Computed values

formula & symmetry & system & functional & remark & result & experiment \\
\hline
monoclinic Ba$_{2}$SnTe$_{3}$ & C2/c, no. 15 & - & WC & doubtful & hole mass (harmonic mean over directions) 1.306 m_e & - \\
orthorhombic ClKORb$_{2}$(1 1 0) & Cmcm, no. 63 & thickness t = 11.8 Å & HSE06 & - & surface energy 0.2 J/m² & - \\
chalcopyrite CuGaTe$_{2}$ & - & - & r²SCAN & - & onset of strong absorption (10 per μm) 1.540 eV; reflectance at 589 nm 34.62 %; refractive index at 589 nm 3.160; extinction coefficient at 589 nm 1.425; refractive index at 193 nm 1.622; extinction coefficient at 193 nm 2.347 & refractive index = 2.83 (at 2480 nm) \\
InAl4AsSb4 & R3m & - & SevenNet-l3i5 (machine-learned potential) & - & bulk modulus 47 GPa & - \\
trigonal C$_{3}$TaVW(11$\bar{2}$0) & P3m1, no. 156 & thickness t = 6.1 Å & r²SCAN & - & work function 4.4 eV & - \\
VGeSb & P4/nmm & (100) surface, 7.2 Å film & HSE06 & doubtful: it includes the strain energy of another functional's geometry & surface energy 1.1 J/m² & - \\
triclinic Cl$_{5}$InLa$_{4}$ & P$\bar{1}$, no. 2 & neutral vacancy on the La sublattice (next to 4 Cl and 2 In), 30 atoms/cell & SG4 & - & density of states within about 0.4 eV of the Fermi level 0.514 states/eV per atom & - \\
tetragonal Cr$_{4}$CuInSe$_{8}$ & I$\bar{4}$m2, no. 119 & Bi at the Se position (next to 3 Cr and 1 Cu), 1 out of 16 & PBEsol & - & density of states within about 0.4 eV of the Fermi level 0.243 states/eV per atom; spin polarisation near the Fermi level 41.87 %; net spin moment of the cell 22.56 μB; largest spin moment on one atom 2.918 μB & - \\
triclinic In$_{3}$S$_{4}$ & P$\bar{1}$, no. 2 & P at the S position (5-fold site), 1 out of 20 & LDA & doubtful: it includes the strain energy of another functional's geometry & substitution energy 1.0 eV & - \\
trigonal Mo$_{3}$Nb$_{4}$V$_{2}$(10$\bar{1}$0) & P$\bar{3}$m1, no. 164 & thickness t = 11.6 Å & HISS & - & density of states within about 0.2 eV of the Fermi level 0.751 states/eV per atom & - \\
tetragonal NPSc$_{2}$ & P4/mmm, no. 123 & - & WC & - & density of states within about 0.4 eV of the Fermi level 0.100 states/eV per atom & - \\
tetragonal Al$_{4}$Ta$_{2}$Zr(1 0 1) & I4/mmm, no. 139 & thickness t = 4.2 Å & r²SCAN & - & surface energy 2.0 J/m² & - \\
GeSb2Te4 & R3m & - & HSE06 & doubtful & calculated widest gap near the Fermi level 0.579 eV; calculated gap between filled and empty levels 0.579 eV & - \\
Bi4Si3O12 & I-43d & Cu substituting for Si, 1 in 6 & r²SCAN & - & calculated widest gap near the Fermi level 3.327 eV; calculated gap between filled and empty levels 0.000 eV & undoped Bi4Si3O12 (I-43d): optical gap = 4.35 eV (single crystal, transmission cut-off wavelength) \\
orthorhombic Co$_{6}$HfZn$_{5}$(0 1 0) & Cmmm, no. 65 & thickness t = 6.1 Å & PBEsol+SOC & - & work function 4.8 eV & - \\
orthorhombic Cu$_{6}$Pt$_{5}$Zn & Immm, no. 71 & - & PET-OMat-S (machine-learned potential) & - & volume 14 Å³ per atom & - \\
monoclinic AlAu$_{3}$In(0 1 0) & P2$_{1}$/m, no. 11 & thickness t = 8.5 Å & LDA & doubtful & density of states within about 0.2 eV of the Fermi level 0.316 states/eV per atom & - \\
NiAs-type STi & - & - & r²SCAN & - & lattice constant a 3.268 Å; lattice constant c 6.415 Å & a = 3.299, c = 6.38 Å (NiAs type, 298 K) \\
hexagonal Co$_{3}$CuNi$_{3}$(0001) & P6$_{3}$/m, no. 176 & thickness t = 10.0 Å & LDA & - & density of states within about 0.2 eV of the Fermi level 1.284 states/eV per atom; spin polarisation near the Fermi level -75.47 %; largest spin moment on one atom 1.692 μB & - \\
trigonal Ba$_{3}$O$_{9}$Sc$_{2}$Zr & P$\bar{3}$m1, no. 164 & neutral vacancy on the Ba sublattice (site 1 of 2), 30 atoms per supercell, pure elements as reference & PBEsol & - & formation energy 9.5 eV & - \\
tetragonal N$_{4}$NbTa$_{2}$Zr & P4mm, no. 99 & - & MS-PBEl & - & density of states within about 0.4 eV of the Fermi level 0.380 states/eV per atom & - \\
AuO & I41/a & (110) surface, 9.6 Å film & HSE06 & - & calculated smallest direct gap 0.483 eV & - \\
monoclinic C$_{3}$Mg$_{2}$(1 0 0) & C2/m, no. 12 & thickness t = 4.7 Å & r²SCAN & - & ionization potential 4.3 eV & - \\
AlGaO2 & Imm2 & - & MACE-MPA-0 (machine-learned potential) & - & shear modulus (Hill average) 48.93 GPa; Young's modulus (Hill average) 128.9 GPa; Poisson's ratio (Hill average) 0.317; longitudinal speed of sound in a polycrystal 6.728 km/s; transverse speed of sound in a polycrystal 3.482 km/s; elastic Debye temperature 490.5 K & - \\
tetragonal Ge$_{2}$NbSb$_{2}$V & P4mm, no. 99 & - & r²SCAN & - & lattice constant a 3.683 Å; lattice constant c 8.059 Å & - \\
tetragonal Al$_{2}$Fe$_{3}$Ga & P4/mmm, no. 123 & - & PBEsol & - & density of states within about 0.2 eV of the Fermi level 1.085 states/eV per atom; spin polarisation near the Fermi level -71.76 %; shear modulus (Hill average) 104.3 GPa; Young's modulus (Hill average) 265.0 GPa; elastic constant C11 271.9 GPa; elastic constant C12 150.8 GPa & - \\
orthorhombic HKSn(1 0 0) & Ama2, no. 40 & thickness t = 9.3 Å & PBEsol & - & calculated band gap 0.2 eV & - \\
cubic ordered Zr$_{0.5}$Ti$_{0.5}$Zn$_{2}$ & F$\bar{4}$3m, no. 216 & neutral vacancy on the Zn sublattice, 24 atoms/cell & r²SCAN & - & density of states within about 0.4 eV of the Fermi level 0.461 states/eV per atom; spin polarisation near the Fermi level 5.67 %; largest spin moment on one atom 1.493 μB & - \\
tetragonal CaFeMnSi$_{2}$ & I$\bar{4}$m2, no. 119 & Ge at the Si position, Ge doping level: 10% & r²SCAN & - & lattice constant a 3.871 Å; lattice constant c 10.62 Å; mean distance from the doped site to its 5 nearest neighbours 2.462 Å; change in volume per atom 0.623 % & - \\
orthorhombic HfPZnZr$_{2}$ & Cmc2$_{1}$, no. 36 & - & PET-OMAD-S (machine-learned potential) & - & transverse speed of sound in a polycrystal 2.302 km/s; elastic Debye temperature 286.9 K & - \\
monoclinic ordered InP$_{0.625}$As$_{0.375}$ & Cm, no. 8 & Pb at the In position (site 5 of 6), 1 out of 16 & r²SCAN & doubtful & substitution energy 1.5 eV & - \\
Te & P3121 & In substituting for Te, 1 in 27 & HSE06 & doubtful: it includes the strain energy of another functional's geometry & substitution energy 0.5 eV & - \\